Within PBEsol, monoclinic Na in C2/m is found to have a shortest distance from Na to another atom of 3.683 Å.
Within PET-OMAD-S+D3(BJ) (machine-learned potential), cubic AuI in F-43m is found to have a volume of 31.2 Å³/atom. When AuI (P42/ncm) is measured, the volume is 32.48 Å³/atom (diffraction).
AgAl in I41/amd was studied in LDA, where its volume equals 15.8 Å³/atom. In experiments on AgAl (R-3m), the volume is 17.18 Å³/atom (diffraction).
Within PBEsol, ScGaN2 in P-4m2 is found to have a shear modulus (Hill average) of 51.37 GPa, a Young's modulus (Hill average) of 139.3 GPa, an elastic constant C11 of 278.6 GPa, an elastic constant C12 of 69.87 GPa and an elastic constant C13 of 135.4 GPa.